* Zr2N2S (space group P63/mmc): r2SCAN+rVV10 volume 14 Å³/atom; vs experimental value: volume = 14.47 Å³/atom (diffraction)
* Li3Ni5O10 (space group P1): r2SCANh volume 9 Å³/atom
* Nb5AlSn2 (space group I4/mcm): r2SCAN meta-GGA volume 18 Å³/atom
* TiCo6Ge6 (space group P6/mmm): r2SCAN meta-GGA volume 13 Å³/atom
* LuMoO4 (space group P2/c): r2SCAN0 volume 12 Å³/atom
* CaFeSi2O6 (space group C2/c): r2SCAN meta-GGA volume 11 Å³/atom; vs experimental value: volume = 11.25 Å³/atom (diffraction)
* Rb2AuI4 (space group Cmmm): r2SCAN meta-GGA volume 46 Å³/atom
* Zn2TaN3 (space group Cmc21): r2SCAN meta-GGA volume 13 Å³/atom
* yttrium chromate(VI) (Y2Cr3O12) (space group Fddd): r2SCAN+U volume 14 Å³/atom
* cotunnite-type strontium hydride (space group Pnma): optB86b-vdW volume 15 Å³/atom; vs experimental value: volume = 14.93 Å³/atom (293 K, diffraction)
* Ba2NiWO6 (space group Fm-3m): r2SCAN meta-GGA volume 13 Å³/atom; vs experimental value: volume = 13.11 Å³/atom (diffraction)
* Pr2CuSi (space group P21/m): r2SCAN meta-GGA volume 25 Å³/atom